HSE06 hybrid DFT gives ordered Sr0.5Ca0.5TiGeO5 (P21) a computed band gap of 4.5 eV.
r2SCAN+rVV10 predicts that Y5SbTe4 (I4/m) has a computed band gap of 0.0 eV.
HSE06 hybrid DFT predicts that ScInO3 (R-3) has a computed band gap of 4.9 eV.
r2SCAN meta-GGA gives Ir5Sn7 (I4mm) a computed band gap of 0.0 eV.
HSE06 hybrid DFT predicts that olivine-type Mg2SnSe4 has a computed band gap of 2.4 eV.
r2SCANh predicts that 3R-CuFeO2 has a computed band gap of 1.6 eV. In experiments on it, the band gap is 1.5 eV (p-type).
HSE06 hybrid DFT gives Zr7O11N2 (P1) a computed band gap of 4.5 eV.
HSE06 hybrid DFT predicts that Cu2Mg(PO4)2 (P21/c) has a computed band gap of 4.0 eV.
r2SCAN meta-GGA predicts that SrGeN (P4/nmm) has a computed band gap of 0.0 eV.
HSE06+D3 predicts that P (C2/m) has a computed band gap of 2.7 eV. When P (black phosphorus) is measured, the band gap is 0.3 eV (multilayer).
HSE06 hybrid DFT predicts that ZnAl2GeN4 (Pmn21) has a computed band gap of 4.5 eV.
DD-r2SCANH with spin-orbit coupling gives SrInAlTe4 (P4/nbm) a computed band gap of 1.6 eV.
r2SCAN+rVV10 gives AlSe (R3m) a computed band gap of 1.5 eV.
DD-r2SCANH with spin-orbit coupling gives TaNbO2N2 (C2/m) a computed band gap of 3.2 eV.
HSE06 hybrid DFT predicts that Li2FeSiO4 (Pmn21) has a computed band gap of 3.7 eV.
HSE06+D3 predicts that CaSb4Te7 (P-3m1) (remark: without spin-orbit coupling) has a computed band gap of 0.5 eV.
an optimally tuned hybrid with spin-orbit coupling predicts that Be2Si2Sb3P (C2) has a computed band gap of 1.0 eV.
HSE06 hybrid DFT gives teepleite (Na2[B(OH)4]Cl) a computed band gap of 6.8 eV.
HSE06 hybrid DFT predicts that Ca5(BO3)3F (Cm) has a computed band gap of 6.1 eV.
HSE06 hybrid DFT predicts that CaHgO2 (R-3m) has a computed band gap of 3.8 eV.
HSE06 hybrid DFT predicts that In2Te2Se (Cc) has a computed band gap of 1.7 eV.
HSE06 hybrid DFT predicts that BiCd2O2(AsO4) (Cmc21) has a computed band gap of 3.7 eV.
HSE06 hybrid DFT predicts that Ba3AlO5 (Pnma) has a computed band gap of 1.8 eV.
HSE06 hybrid DFT gives Sr3Zn2P4 (C2/m) a computed band gap of 0.2 eV.
HSE06 hybrid DFT gives ordered Ga0.875Al0.125Sb (F-43m) a computed band gap of 0.9 eV.
r2SCAN+rVV10 gives Ba2CaRh (C2/m) a computed band gap of 0.0 eV.
HSE06 hybrid DFT gives AgCuGa2Te2S2 (C2) a computed band gap of 1.4 eV.
HSE06 hybrid DFT gives Tm2Te3 (Fddd) (remark: 4f levels left out) a computed band gap of 1.1 eV.
HSE06 hybrid DFT gives kesterite AgCuZnSnSe4 a computed band gap of 0.8 eV. Experiment gives AgCuZnSnSe4 (alloy, I-4) a band gap of 1.12 eV (film).
an optimally tuned hybrid with spin-orbit coupling gives chalcopyrite CuInS2 a computed band gap of 1.3 eV. Measurements on CuInS2 (I-42d) find a band gap of 1.53 eV (chalcopyrite, single crystal, 300 K, spectroscopic ellipsometry).
HSE06 hybrid DFT predicts that Ge2Te3 (C2) has a computed band gap of 1.3 eV.
DD-r2SCANH with spin-orbit coupling predicts that CuScSeS (P3m1) has a computed band gap of 1.5 eV.